{"formula": "La-Y-In compound LaY2In", "sg": "I-4m2, tetragonal", "xc": "vdW-DF3-opt1", "density of states within about 0.4 eV of the Fermi energy [states/eV per atom]": 1.222}
{"formula": "LaYPd5Ga2", "sg": "P4/mmm", "case": "neutral Pd interstitial, 36-atom cell", "xc": "v2-sregTM", "density of states within about 0.4 eV of the Fermi energy [states/eV per atom]": 0.470}
{"formula": "TaSnS3Se", "sg": "P3m1, trigonal", "case": "N_S center (site 2 of 3), 1 of 12 replaced", "xc": "r2SCAN+D3(BJ)-ATM", "density of states within about 0.4 eV of the Fermi energy [states/eV per atom]": 0.403}
{"formula": "strontium nickel silicide (Sr2NiSi3)", "sg": "Pmm2, orthorhombic", "xc": "r2SCAN", "density of states within about 0.4 eV of the Fermi energy [states/eV per atom]": 0.384}
{"formula": "Hf-Ir-Rh-Sn compound HfIrRhSn", "sg": "I-4m2, tetragonal", "case": "Ta_Hf center, 1 of 8 replaced", "xc": "r2SCAN+D3(BJ)+SOC", "density of states within about 0.4 eV of the Fermi energy [states/eV per atom]": 0.473}
{"formula": "Au5AgSb", "sg": "P4/mmm", "case": "Si substituting for Sb, 1 in 4", "xc": "r2SCAN", "remark": "doubtful", "density of states within about 0.4 eV of the Fermi energy [states/eV per atom]": 0.323}
{"formula": "niobium molybdenum rhenium sulfide (NbMo2ReS8)", "sg": "Pmm2, orthorhombic", "case": "Se_S center (next to 1 Mo and 2 Re), 1 of 16 replaced", "xc": "rev-vdW-DF2", "remark": "doubtful: the cells may differ in a second way, such as a distortion that only some of them made, so their differences needn't come from the stated change", "density of states within about 0.4 eV of the Fermi energy [states/eV per atom]": 0.364}
{"formula": "Cu2Cr3SbSe8", "sg": "R-3m", "xc": "LDA", "density of states within about 0.4 eV of the Fermi energy [states/eV per atom]": 0.381, "spin polarization near the Fermi level [%]": 40.03, "largest atomic spin magnetic moment [μ_B]": 3.056}
{"formula": "YRu2GeP", "sg": "I4mm, tetragonal", "case": "V_Ru^0 center, periodic cell with 25 atoms", "xc": "MGGAC", "density of states within about 0.4 eV of the Fermi energy [states/eV per atom]": 0.413}
{"formula": "yttrium manganese iridium silicide (Y2MnIr4Si3)", "sg": "P-4m2, tetragonal", "xc": "BEEF-vdW", "remark": "not the ground state", "density of states within about 0.4 eV of the Fermi energy [states/eV per atom]": 0.587, "spin polarization near the Fermi level [%]": -10.94, "largest atomic spin magnetic moment [μ_B]": 3.097}
{"formula": "Sc4P3Te", "sg": "P63/mmc, hexagonal", "case": "Se_P center (site 1 of 2), 1 of 18 replaced", "xc": "MS1", "density of states within about 0.4 eV of the Fermi energy [states/eV per atom]": 0.292}
{"formula": "D03 Fe3Ga", "experiment": "ordered moment = 2.5 μB (for Fe)", "xc": "PBEsol", "density of states within about 0.4 eV of the Fermi energy [states/eV per atom]": 0.995, "spin polarization near the Fermi level [%]": -24.29, "largest atomic spin magnetic moment [μ_B]": 2.410}
{"formula": "zirconium telluride (ZrTe)", "sg": "P-6m2, hexagonal", "case": "vanadium replacing Zr, 1 of 18 replaced", "xc": "BLYP", "density of states within about 0.4 eV of the Fermi energy [states/eV per atom]": 0.411, "spin polarization near the Fermi level [%]": 17.73, "total spin magnetic moment of the cell [μ_B]": 1.182, "largest atomic spin magnetic moment [μ_B]": 2.219}
{"formula": "yttrium ruthenium cobalt silicide (Y2RuCoSi2)", "sg": "P-4m2, tetragonal", "case": "V_Y^0 center, periodic cell with 24 atoms", "xc": "r2SCAN+rVV10", "density of states within about 0.4 eV of the Fermi energy [states/eV per atom]": 0.547}
{"formula": "Mo-Ir-Ni-Al compound Mo12IrNiAl2", "sg": "Pmm2, orthorhombic", "case": "N_i^0 center, periodic cell with 32 atoms", "xc": "LDA", "density of states within about 0.4 eV of the Fermi energy [states/eV per atom]": 0.742}
{"formula": "Zr-Ti-Bi compound Zr6TiBi2", "sg": "P-62m, hexagonal", "case": "Hf_Zr center (14-fold site), with 16.7% hafnium", "xc": "WC", "density of states within about 0.4 eV of the Fermi energy [states/eV per atom]": 0.814}